{"formula": "ordered Mg₀.₅Cd₀.₅O", "sg": "P4/mmm, No. 123", "xc": "DFT-PBEsol", "cell volume per atom [Å³ per atom]": 11.6}
{"formula": "Pt₂ZnGe₂", "sg": "P-3m1, No. 164", "xc": "r2SCAN+D3(BJ)", "cell volume per atom [Å³ per atom]": 16.5}
{"formula": "carbon dioxide-III", "sg": "Cmce, No. 64", "expt.": "CO2 (Pa-3): volume = 14.82 Å³/atom (150 K, diffraction)", "xc": "DFT (LDA)", "cell volume per atom [Å³ per atom]": 11.8}
{"formula": "YLu₃Cu₄C₄", "sg": "Fmm2, No. 42", "xc": "r2SCAN+D3(BJ)", "cell volume per atom [Å³ per atom]": 14.8}